We ran vdW-DF-cx on orthorhombic disilver sulfate and found that its cell parameter a is 5.491 Å, its lattice parameter b is 11.122 Å and its unit-cell parameter c is 12.455 Å. Experiment gives it a = 5.796, b = 10.224, c = 12.667 Å (diffraction, on the paper's own axes).
We ran GGA-PBEsol on ThOTe [P4/nmm] and found that its cell parameter a is 4.100 Å and its unit-cell parameter c is 7.503 Å. When ThOTe (P4/nmm) is measured, a = 4.118, c = 7.549 Å (PbFCl type).
We ran r²SCAN on NaAsS2 [P21/c] and found that its cell parameter a is 5.841 Å, its lattice parameter b is 11.533 Å, its unit-cell parameter c is 5.598 Å and its β angle is 90.17 degrees.
We ran rev-vdW-DF2 on Ba2YInTe5 [Cmc21] and found that its cell parameter a is 4.546 Å, its lattice parameter b is 20.179 Å and its unit-cell parameter c is 14.113 Å. Experimentally, Ba2YInTe5 (Cmc21) has a = 4.514, b = 20.087, c = 14.093 Å (153 K, X-ray diffraction, on the paper's own axes).